Calculated properties

In the lab, Mn2AlB2 (Cmmm) shows a shear modulus of 102 GPa (with 9 to 12 vol% of impurity phases, at 300 K, by resonant ultrasound spectroscopy, on a polycrystal) and a Young's modulus of 243 GPa (with 9 to 12 vol% of impurity phases, at 300 K, by resonant ultrasound spectroscopy, on a polycrystal). PBEsol gives manganese aluminium boride MAB phase a shear modulus of 168 GPa and an E of 409 GPa. r²SCAN gives IrPt3Cu4As (Amm2) a volumetric mass density of 14.61 g cm⁻³, an energy above the convex hull of competing phases of 153 meV/atom, a cohesive energy of the solid of 4.81 eV/atom and a DOS(EF) of 0.38 per eV per atom. r²SCAN predicts that a (201)-oriented surface of vanadium boride V₃B₂ (No. 127) has a work function Φ of 4.52 eV. anisotropic Eliashberg theory in r2SCAN predicts that Li₂MgMo₆CN₈ (No. 160) has an anisotropic Migdal–Eliashberg critical temperature Tc calculated with r²SCAN of 9.4 K. r2SCAN+rVV10 gives a (101)-oriented surface of TlBi₂SbTe₂I₆ (No. 5) an E_surf of 0.20 J/m^2. Ziman's formula (on r2SCAN's electron-phonon coupling, with PBEsol's spin-orbit correction) predicts that Ti2TlC (R-3m) (spin-orbit: if heavy) has a temperature coefficient of the phonon-limited resistivity at 300 K (r2SCAN, with any spin-orbit correction) of 0.416 % per K. PBEsol gives TiGeAs (No. 129) a formation energy from the elements of -0.62 eV/atom. r²SCAN gives the gallium aluminum nitride Ga₂AlN₃ (No. 156) (temperature: 300) a LTC in the direction of easiest heat flow at 300 K from the phonon Boltzmann equation at the r2SCAN level of 145.52 W/(m·K), a κL (avg., isotopically pure, 300 K, r2SCAN-BTE) of 136.33 W/(m·K), a 4-phonon to total scattering rate ratio for heat-carrying modes (phonon BTE, r2SCAN, 300 K) of 3.0 %, a phonon mean free path at 50% cumulative lattice thermal conductivity at 300 K (BTE, r2SCAN) of 196.0 nm, a r2SCAN phonon thermal conductivity in the a direction at 300 K from Boltzmann transport theory of 145.52 W/(m·K) and a b-axis lattice thermal conductivity at 300 K from the Boltzmann transport equation with r2SCAN of 145.52 W/(m·K). r²SCAN predicts that Na₈PdGa intermetallic (No. 129) has an atomic volume of 32.4 Å³ per atom. r2SCAN+rVV10, from the optical spectrum predicts that LiCaGa₂ intermetallic (No. 63) has a free-carrier plasma energy of 4.35 eV. Meep, on r2SCAN with the gap of HSE06 gives Li2InI3 (Cmcm) a wire-grid polarizer extinction ratio at 193 nm of 12.3 dB and a transmission of the wire grid at 193 nm of 29 %. r²SCAN predicts that NbMo2Ge2 (P4/mbm) has a formation energy from the elements of -0.08 eV/atom. r2SCAN+rVV10 predicts that Sc2SnSe4 (Cmcm) has a net magnetic moment μ of 0.00 Bohr magnetons per atom. HSE06 gives the beryllium cobalt sulfide Be₃CoS₄ (No. 121) (temperature: 300) (remark: without scattering by spins) a κph at 300 K along the most thermally conductive direction, from the BTE at the HSE06 level of 48.18 W/(m·K), an isotropic average of κl at 300 K in the absence of isotopic disorder (HSE06 Boltzmann transport calculation) of 47.32 W/(m·K), a κ_lat (a axis, 300 K, HSE06 BTE) of 48.18 W/(m·K), a b-axis lattice thermal conductivity at 300 K (HSE06, phonon BTE) of 48.18 W/(m·K) and a lattice thermal conductivity along the c axis at 300 K (BTE, HSE06) of 42.99 W/(m·K). r2SCAN, static, by perturbation theory predicts that Cs₄Te₃SeS₂ (No. 1) has a static Kurtz–Perry effective NLO coefficient dKP of 265.67 pm/V and a maximum co-polarised NLO coefficient d in the static limit of 609.38 pm/V. r²SCAN predicts that a (112̄2)-oriented surface of manganese iron germanide Mn₄FeGe₃ (No. 162) has an E_surf of 1.31 J/m^2. DD-r2SCANH with spin-orbit coupling predicts that Na₃Ba₂SrTi₃Ta₃O₁₈ (No. 156) has a computed electronic band gap of 4.03 eV. phonons alone in PBEsol, at 300 K gives Ti₂AlN MAX phase an electron mean free path λ (300 K) of 8.7 nm. a learned potential, harmonic, on a structure that the potential relaxed and DFT didn't predicts that La₃YNi₂TiSnO₁₂ (No. 11) has a lowest Γ-point optical phonon frequency from a machine-learned potential (negative if imaginary) of 44 1/cm, a highest Γ-point phonon frequency without LO-TO splitting (machine-learning potential) of 724 1/cm, a lowest cell-doubling zone-boundary phonon frequency (MLIP, imaginary modes shown as negative) of 36 1/cm, a wavenumber of the largest imaginary mode from a machine-learned force field (written as negative, 0 if absent) of 0 1/cm, a phonon ω_max (MLIP) of 725 1/cm and a first moment of the normalised phonon DOS from a machine-learned potential of 326 1/cm. r²SCAN predicts that a (010)-oriented surface of calcium metatantalate (CaTa₂O₆) (No. 60) has an E_surf of 1.08 J/m^2. HSE06 predicts that Ga₂GeO₅ (No. 2) has a computed minimum vertical gap between the valence and conduction bands of 4.70 eV. r²SCAN predicts that a (001)-oriented surface of potassium gallium telluride KGa₅Te₈ (No. 3) (remark: may be polar) has an E_surf of 0.27 J/m^2. r²SCAN gives the (01-12) surface of CaMg2P2 (P-3m1) an E_surf of 0.88 J/m^2. r2SCAN+rVV10 predicts that a (001)-oriented surface of cesium potassium arsenide CsKAs (No. 127) has an E_surf of 0.26 J/m^2.